Computed values

formula & space group & case & experiment & theory & remark & result \\
\hline
tetragonal Cr4 Mo5 & I4/mmm & - & - & HSE06 & - & E$_f$ 0.57 eV per atom \\
orthorhombic Ge1 O8 Si1 Sr4 & Cmmm & - & - & HSE06 & - & computed band-gap energy 5.23 eV \\
triclinic Ag4 Al5 & P$\bar{1}$ & - & - & EAM (force field) & - & bulk modulus K 105 GPa \\
trigonal Hf1 N2 Zr1 & P321 & - & - & HSE06 & - & computed band-gap energy 0.00 eV \\
orthorhombic Mg2 S2 Se1 Zn1 & Cmc2$_1$ & (110)-oriented surface, 6.0 Å film & - & LDA & - & valence band maximum below the vacuum level 6.47 eV \\
tetragonal Ni1 Pd2 & I4/mmm & (001)-oriented surface, 5.4 Å film & - & r2SCAN & - & vacuum work function 4.85 eV \\
rhombohedral C5 Ti3 Zr2 & R$\bar{3}$m & neutral carbon monovacancy (site 3 of 3), 40-atom cell & - & r2SCAN & - & density of electronic states g(E) within roughly 0.4 eV on either side of the Fermi level 0.190 states/eV per atom \\
orthorhombic B1 Ba1 F5 & Pmn2$_1$ & (100)-oriented surface, 5.0 Å film & - & PBEsol+D3 & - & computed direct band gap 7.772 eV \\
orthorhombic Cd2 Mg1 O3 & Cmc2$_1$ & (100)-oriented surface, 15.8 Å film & - & HSE06 & - & computed band-gap energy 2.35 eV \\
cubic Cl1 Na1 O3 & P2$_1$3 & - & - & HSE06 & - & computed band-gap energy 7.65 eV \\
KCd2Zn2As3 & R-3m & (11-20) surface, 8.4 Å film & - & r2SCAN & - & valence band maximum below the vacuum level 4.25 eV \\
monoclinic Cs4 Li1 Ni5 S8 & Pm & close pair & - & PBEsol & - & total spin moment per cell 1.954 Bohr magnetons; maximum spin magnetic moment on a single atom 0.464 Bohr magnetons; binding energy E$_b$ of the defect pair (negative for attraction) 0.669 eV \\
cubic Cr1 Mn1 Ru1 Sb1 & F$\bar{4}$3m & - & - & PBEsol & doubtful & cell volume per atom 14.2 Å3/atom \\
Co5 Fe1 & - & (010) slab, about 10 Å thick, with Pt for the outermost Co & - & r2SCAN & - & net magnetization 1.51 μB per atom \\
trigonal Ba1 Ga2 Pd2 Y1 & P$\bar{3}$m1 & - & - & r2SCAN & - & lattice parameter a 4.504 Å; length of lattice vector c 8.039 Å; volumetric mass density 6.803 g/cc; average nearest-neighbor distance ⟨d$_{NN}$⟩ 2.830 Å; minimum atomic pair distance r$_{min}$ 2.601 Å \\
Zn2Sn2AsSb3 & C2 & Te substituting for Sb (site 1 of 2), 1 in 12 & - & r2SCAN & - & lattice parameter a 13.86 Å; cell length b 6.241 Å; length of lattice vector c 6.237 Å; average nearest-neighbor distance at the 4-coordinate dopant site 2.849 Å; atomic volume change ΔΩ/Ω$_0$ 1.108 % \\
TaNi4P2 & P42/mnm & (001) surface, 5.2 Å film & - & MACE-MPA-0 (machine-learned potential) & - & surface formation energy 1.87 J m-2 \\
hexagonal Pt1 Sr1 Zn1 & P$\bar{6}$m2 & (11$\bar{2}$0)-oriented surface, 6.5 Å film & - & HSE12s+SOC & - & computed band-gap energy 0.00 eV \\
trigonal Cu4 Ga1 Pd7 & P$\bar{3}$m1 & (10$\bar{1}$0)-oriented surface, 7.3 Å film & - & HSE06 & - & vacuum work function 4.89 eV \\
Mg2ScPd & Cmcm & Ca substituting for Mg, 1 in 12 & - & PBEsol & - & density of electronic states g(E) within roughly 0.4 eV on either side of the Fermi level 0.675 states/eV per atom \\
tetragonal Fe1 O1 Pd1 Te1 & P4/nmm & - & - & BEEF-vdW & - & density of electronic states g(E) within roughly 0.2 eV on either side of the Fermi level 0.742 states/eV per atom; spin polarization around the Fermi energy -37.22 %; maximum spin magnetic moment on a single atom 2.932 Bohr magnetons \\
BaCaGe & Pnma & - & - & r2SCAN+SOC & - & computed direct band gap 0.470 eV \\
BaZnIn3 & I4mm & (100) surface, 4.7 Å film & - & r2SCAN & - & vacuum work function 3.62 eV \\
Ga4PAs3 & Cm & Te substituting for As (site 6 of 6), 1 in 12 & Ga4PAs3 (alloy, F-43m): band gap 1.72 eV (film, photoluminescence) & HSE06 & - & computed max. energy gap near E$_F$ 1.374 eV; computed highest occupied to lowest unoccupied eigenvalue gap 0.000 eV \\